Computed values

r2SCAN0 gives Al3P2Sb (Imm2) a theoretical band gap of 2.34 eV. DFT-LDA gives CdFHgP (P6̄m2) a volume of 20.3 Å³ per atom. DFT (PBE) predicts that GeSi₁₄Sn (P4̄2m) (remark: doubtful: it includes the strain energy of another functional's geometry) has a formation energy of 0.05 eV per atom. PET-MAD-S 1.6 (machine-learned potential) predicts that InGaAlSb3 (P3m1) has a bulk modulus of 47 GPa. PW91 predicts that FeNi₂Pt (Pmm2) has a net magnetic moment of 1.18 μB per atom. GFN1-xTB (tight binding) gives AlGa₃P₄ (P4̄m2) a volume of 22.2 Å³ per atom. r2SCAN meta-GGA gives AlNbO4 (I41/a) (at 5 GPa) a theoretical band gap of 3.39 eV. DFT (PBEsol) gives Fe₃Si (Pm3̄n) (at the lattice parameters of V₃Si) an elastic constant C44 of 55.45 GPa, a largest spin moment on one atom of 2.389 μB, a Poisson's ratio (Hill average) of 0.215, a longitudinal speed of sound in a polycrystal of 5.545 km/s, a transverse speed of sound in a polycrystal of 3.339 km/s and an elastic Debye temperature of 472.9 K. When unstrained Fe3Si (DO3 ordered, Fm-3m) is measured, the ordered moment is 1.35 μB (for Fe, polarized neutron diffraction). When unstrained Fe3Si (Fm-3m) is measured, the Debye temperature is 501 K (from elastic constants at 0 K). DFT (PBEsol) predicts that MgNa₂Se₂ (Ibam) (+1.2% axial strain in the [001] direction) has a mean electronic relative permittivity of 4.413 and a long-wavelength refractive index (mean over directions) of 2.101. DFT (PBEsol) gives GaO₆Pb₂Sb (P4/mmm) (+2.25% strain along [110], no Poisson relaxation) an energy relative to the unstrained cell of 5.420 meV/atom and a uniaxial stress, positive in tension of 6.442 GPa. rev-vdW-DF2 predicts that 1T-WS2 (P-3m1) has a volume of 17.8 Å³ per atom. Measurements on WS2 (R3m) find a volume of 17.74 Å³/atom (diffraction). PET-OMat-S (machine-learned potential) gives Ti4Si3Ge (P2/m) a formation energy of -0.52 eV per atom.